DFT results

[HSEsol] BiSbSe2I2 [P2_1/m], free-standing 2D crystal, 1L: calculated lowest direct bandgap = 1.954 eV
[HSE06@PBE] InGaAl2N4 (indium gallium aluminum nitride) [I-4], (100)-oriented surface, 11.5 Å thick film: calculated lowest direct bandgap = 1.450 eV
[DFT (LDA)] α-platinum dioxide [P-3m1], free-standing 2D crystal, N = 5 layers: calculated lowest direct bandgap = 1.831 eV
[DFT-PBEsol] Al6P3Sb2As [C2]: calculated lowest direct bandgap = 0.782 eV
[PW91] zincblende cadmium sulphide(110) surface [F-43m], 10.4 Å thick film: calculated lowest direct bandgap = 1.579 eV; vs experiment: bulk CdS (sphalerite, F-43m): band gap 2.4 eV
[DFT-HSE06] Al4P2AsSb [Cm]: calculated lowest direct bandgap = 1.606 eV
[DFT-HSE06] BiSbTe3 [R3m], free-standing 2D crystal, 1L: calculated lowest direct bandgap = 1.340 eV
[PBE0@PBE] Bi2Te2Se [R-3m], sheet, 2 layers: calculated lowest direct bandgap = 1.277 eV; vs experiment: bulk Bi2Te2Se (kawazulite, rhombohedral tetradymite-type, R-3m): band gap 0.3 eV (single crystal, 295 K, infrared reflectance with Kramers-Kronig analysis)
[DFT-PBEsol] Al3PAsSb(010) surface [Imm2], 8.2 Å thick film: calculated lowest direct bandgap = 1.044 eV
[HSE06@PBE] InGaSe2 [R3m], sheet, 1 layer: calculated lowest direct bandgap = 2.466 eV
[DFT-PBE] BiSbSeTe2 [P21/m], sheet, 2 layers: calculated lowest direct bandgap = 0.504 eV
[RPBE+D3] Al2GaPAs2 [Imm2]: calculated lowest direct bandgap = 1.658 eV
[DFT-PBEsol] Ba2CaB2O6 [C2/m]: calculated lowest direct bandgap = 4.090 eV
[DFT-r2SCAN] RbAuI3 [C2/m], (100) surface, 11.7 Å film: calculated lowest direct bandgap = 0.989 eV
[DFT-HSE06] ZrSiN2O(010) surface [Cc], 11.5 Å thick film: calculated lowest direct bandgap = 3.798 eV
[HSE06@PBE] CsO [Immm], (010) surface, 12.7 Å film: calculated lowest direct bandgap = 2.571 eV
[HSE06@PBE] zincblende SiGe(110) surface [F-43m], 17.6-Å-thick slab passivated with hydrogen: calculated lowest direct bandgap = 1.412 eV
[DFT-r2SCAN] Cd3MgZn2O6 [P31m], (10-10) surface, 15.2 Å film: calculated lowest direct bandgap = 1.140 eV
[PBE0@PBE] orthorhombic lithium thiogallate(010) surface, 11.8 Å thick film: calculated lowest direct bandgap = 4.795 eV; vs experiment: bulk LiGaS2 (orthorhombic Pna21): band gap 4.15 eV (single crystal, optical absorption)
[HSE06@PBE] Li4AlTaO6 (lithium aluminum tantalum oxide) [Amm2], (010)-oriented surface, 10.3 Å thick film: calculated lowest direct bandgap = 5.465 eV
[PBE+D3(BJ)] thortveitite-type indium disilicate(110) surface, 15.6 Å thick film: calculated lowest direct bandgap = 2.465 eV
[PBE0@PBE] β-cristobalite SiO2 [I-42d], (110) surface, 10.6 Å film: calculated lowest direct bandgap = 6.497 eV; vs experiment: bulk SiO2 (P42/mnm): optical gap 8.75 eV (single crystal, 290 K, optical absorption threshold)
[GLLB-SC] Te5Se(100) surface [C2], 5.8 Å thick film: calculated lowest direct bandgap = 0.858 eV
[DFT-HSE06] LaCuOS [P-6m2], (11-20) surface, 6.0 Å film: calculated lowest direct bandgap = 3.459 eV; vs experiment: bulk LaCuOS (tetragonal, P4/nmm): band gap 3.14 eV (direct)